How well do first-principles methods describe Bi2MnTe4 (R-3m)?

Band gap
- calculated, DFT-PBE: 0.67 eV
- calculated, DFT (LDA): 0.29 eV
- calculated, DFT-PBEsol: 0.25 eV
- calculated, MS2: 0.60 eV
- calculated, DFT-r2SCAN: 0.70 eV
- calculated, LAK: 0.72 eV
- calculated, DFT-HSE06: 1.13 eV
- calculated, rev-vdW-DF2: 0.41 eV
- calculated, PBE0: 1.90 eV
- calculated, r2SCAN0: 1.51 eV
- calculated, r2SCAN, corrected for spin-orbit coupling: 0.16 eV
- calculated, PBE+U: 0.33 eV
- calculated, SCAN: 0.22 eV
- calculated, vdW-DF3-opt2: 0.37 eV
- measured: 0.17 eV (single crystal, 30 K, infrared interband onset)